First-principles data

1. ordered AlSb₀.₂₅As₀.₇₅ (space group Pmm2, #25): r2SCAN (remark: without LO-TO splitting) highest zone-center phonon 382 cm⁻¹
2. Ni5 Pd3 (space group I4/mmm, #139): MEAM (force field) (remark: without LO-TO splitting) highest zone-center phonon 275 cm⁻¹
3. CuAlTe2 (space group I-42d), +2.4% uniaxial strain along [110]: SevenNet-l3i5 (machine-learned potential) (remark: without LO-TO splitting) highest zone-center phonon 301 cm⁻¹
4. O6 Pb1 Sn2 Sr1 (space group P4/mmm, #123): PBEsol (remark: without LO-TO splitting) highest zone-center phonon 736 cm⁻¹
5. Co2Pt2GeSi3 (space group Pm): MACE-MPA-0 (machine-learned potential) (remark: without LO-TO splitting) highest zone-center phonon 393 cm⁻¹
6. rhombohedral Sb (space group R-3m), +6.75% shear strain between [0001] and [1-100]: PET-OMat-S (machine-learned potential) (remark: without LO-TO splitting) highest zone-center phonon 149 cm⁻¹; vs experiment: Sb (R-3m): highest zone-centre phonon 150 cm⁻¹ (at room temperature, by Raman spectroscopy, on crystalline antimony of 99.999% purity)
7. Al4 Ni1 Pt3 (space group R3, #146), +0.5% biaxial strain in the (0001) plane: PBEsol (remark: without LO-TO splitting) highest zone-center phonon 367 cm⁻¹
8. ordered Si₀.₃₇₅Ge₀.₆₂₅ (space group P-43m, #215), -1% biaxial strain in the (001) plane: Tersoff (force field) (remark: without LO-TO splitting) highest zone-center phonon 448 cm⁻¹
9. Al2 As1 O8 P1 (space group P222, #16): SevenNet-l3i5+D3(BJ) (machine-learned potential) (remark: without LO-TO splitting) highest zone-center phonon 1057 cm⁻¹
10. Au1 P2 Tl1 (space group R3m, #160): PBEsol (remark: without LO-TO splitting) highest zone-center phonon 287 cm⁻¹
11. Ir3 Ni2 Ru1 Si3 (space group P3m1, #156): MACE-MPA-0 (machine-learned potential) (remark: without LO-TO splitting) highest zone-center phonon 345 cm⁻¹
12. O3 Sc2 (space group R-3c, #167), -3% uniaxial strain along [1-100], other dimensions held: PBEsol (remark: without LO-TO splitting) highest zone-center phonon 668 cm⁻¹; vs experiment: unstrained O3 Sc2 (Ia-3): highest zone-centre phonon 669 cm⁻¹ (powder, Raman)
13. tetragonal SiS₂: PBEsol (remark: without LO-TO splitting) highest zone-center phonon 542 cm⁻¹; vs experiment: SiS2 (bulk chain structure of edge-sharing tetrahedra, Ibam): highest zone-centre phonon 630 cm⁻¹ (Raman)
14. Ru, +3.38% shear strain between [0001] and [1-100]: GFN1-xTB (tight binding) (remark: without LO-TO splitting) highest zone-center phonon 209 cm⁻¹
15. tetragonal LiInO₂, -2.4% biaxial strain in the (001) plane: PBE+D3 (remark: without LO-TO splitting) highest zone-center phonon 616 cm⁻¹
16. Cs1 O1 (space group Immm, #71), at 2 GPa: PET-MAD-S 1.6 (machine-learned potential) (remark: without LO-TO splitting) highest zone-center phonon 849 cm⁻¹; vs experiment: Cs1 O1 (Immm) at ambient pressure: highest zone-centre phonon 742 cm⁻¹ (by Raman scattering)
17. Hf1 Nb1 O8 V2 (space group P2, #3): CHGNet 0.3.0 (machine-learned potential) (remark: without LO-TO splitting) highest zone-center phonon 724 cm⁻¹
18. Ba2 O6 Pb1 Sn1 (space group Fm-3m, #225), -1% biaxial strain in the (001) plane: PET-MAD-S 1.6+D3(BJ) (machine-learned potential) (remark: without LO-TO splitting) highest zone-center phonon 748 cm⁻¹
19. Lu1 O4 Ta1 (space group P-4m2, #115): SevenNet-l3i5 (machine-learned potential) (remark: without LO-TO splitting) highest zone-center phonon 676 cm⁻¹
20. Te1 Zn1: PBE+D3(BJ) (remark: without LO-TO splitting) highest zone-center phonon 185 cm⁻¹; vs experiment: highest zone-centre phonon 176.8 cm⁻¹ (inelastic neutron scattering at room temperature)
21. 2H-Si₀.₅Ge₀.₅, -2.4% uniaxial strain along [11-20]: Tersoff (force field) (remark: without LO-TO splitting) highest zone-center phonon 462 cm⁻¹; vs experiment: Si0.5Ge0.5 (diamond-type random alloy, Fd-3m): highest zone-centre phonon 490 cm⁻¹ (film, 300 K, Raman scattering)
22. Al1 O6 V3 (space group R3, #146): MACE-MPA-0 (machine-learned potential) (remark: without LO-TO splitting) highest zone-center phonon 823 cm⁻¹
23. Ag3Bi (space group Pm-3m): optB88-vdW (remark: doubtful: differences from other cells or methods may come from unequal k-meshes, smearings or other settings; without LO-TO splitting) highest zone-center phonon 127 cm⁻¹
24. C1 Na6 Te1 (space group Pmmm, #47): PET-OMAD-S (machine-learned potential) (remark: without LO-TO splitting) highest zone-center phonon 314 cm⁻¹